compound & space group & system & theory & remark & result & expt. \\
\hline
SrPbSO6 & No. 149 & - & HSE06 & - & density 5.852 g/cm³; mean distance to the nearest neighbour 1.824 Å; lattice constant a 5.149 Å; lattice constant c 5.226 Å; mean distance from the Sr site to its 6 nearest neighbours 2.539 Å & - \\
K3SbTe3 & R3m & - & r²SCAN & - & formation energy -0.90 eV/atom & - \\
LaCr2Si2C & No. 123 & uniaxially strained by +1% along [001] & SevenNet-0 (machine-learned potential) & without LO-TO splitting & highest zone-center phonon 378 cm-1 & - \\
Sn3SbO4F3 & No. 146 & - & GGA-PBEsol & - & theoretical band gap 2.21 eV & - \\
zinc-blende SiC & - & strained +0.75% in shear between [110] and [001] & AK13 & - & theoretical band gap 2.15 eV & unstrained SiC (β (cubic, diamond-type), F-43m): band gap = 2.2 eV \\
WIn2AsO8 & No. 65 & - & HSE06 & - & theoretical band gap 0.00 eV & - \\
In2O2ClBr & No. 25 & - & rVV10 & - & volume 21.0 Å³/atom & - \\
Co-Ni-Ag compound Co2Ni3Ag & No. 123 & +1.5% isotropic strain within the (001) plane & EAM (force field) & without LO-TO splitting & highest zone-center phonon 293 cm-1 & - \\
Mg3InN3 (magnesium indium nitride) & No. 123 & - & r²SCAN & - & volume 12.5 Å³/atom & - \\
Sr3OS2 & No. 164 & - & GGA-PBEsol & - & elastic Debye temperature 337.4 K & - \\
Mn-Au compound MnAu4 & No. 12 & - & HSE06 & not the ground state & volume 17.3 Å³/atom & - \\
Rh & Fm-3m & - & mBEEF & - & volume 13.5 Å³/atom & volume = 13.75 Å³/atom (diffraction) \\
GaAlAsSb & No. 25 & -0.8% isotropic strain within the (001) plane & MACE-MPA-0 (machine-learned potential) & - & energy relative to the unstrained cell 0.778 meV/atom; mean in-plane stress, positive in tension -0.588 GPa & - \\
VBiO5 (vanadium bismuth oxide) & No. 15 & +1.5% isotropic strain within the (001) plane & r²SCAN & doubtful & static dielectric constant 13.0 & - \\
LiLuPdSn & F-43m & on the lattice of LiLuNiSn & MACE-MPA-0 (machine-learned potential) & - & lowest optical phonon at the zone centre (negative if imaginary) 150.2 cm⁻¹ & - \\
AlLaSn & P4/nmm & - & optB86b-vdW & - & formation energy -0.47 eV/atom & - \\
ScGa2AlN4 (scandium gallium aluminum nitride) & No. 115 & (110)-plane biaxial strain: -3%, cell clamped out of plane & PBE0 & - & theoretical smallest direct gap 4.860 eV & - \\
KNaZn2Sb2 (potassium sodium zinc antimonide) & No. 164 & - & BLYP & - & theoretical band gap 0.49 eV & - \\
Sc-Ru-In compound ScRuIn & No. 107 & - & r²SCAN & - & volume 18.1 Å³/atom & - \\
PtZnIn & F-43m & - & PET-OMAD-S (machine-learned potential) & - & lowest optical phonon at the zone centre (negative if imaginary) 135.2 cm⁻¹ & - \\
Pt2SeS & Fmmm & - & HSE06 & - & lattice constant a 7.189 Å; lattice constant b 7.191 Å; lattice constant c 12.44 Å; density 10.35 g/cm³; mean distance to the nearest neighbour 2.361 Å; shortest distance from S to its first shell of neighbours 2.345 Å & - \\
Hf-Ag-Ga compound HfAgGa & No. 187 & - & rSCAN & - & density of states within about 0.2 eV of the Fermi level 0.484 states/eV per atom; mean Fermi velocity 5.029 10⁵ m/s & - \\
YScAlN3 (yttrium scandium aluminum nitride) & No. 156 & - & vdW-DF-cx & doubtful: the gap is so narrow that the bands may be inverted & electron effective mass 0.27 m_e & - \\
Mg4CuSi (magnesium copper silicide) & No. 97 & - & r²SCAN & - & density of states within about 0.2 eV of the Fermi level 0.333 states/eV per atom; Drude plasma energy (mean over directions) 5.533 eV; Drude plasma energy (in the basal plane) 5.253 eV; Drude plasma energy (along c) 6.055 eV; resistivity times mean free path, ρλ (mean over directions) 13.72 10⁻¹⁶ Ω m²; resistivity times mean free path, ρλ (in the basal plane) 14.65 10⁻¹⁶ Ω m² & - \\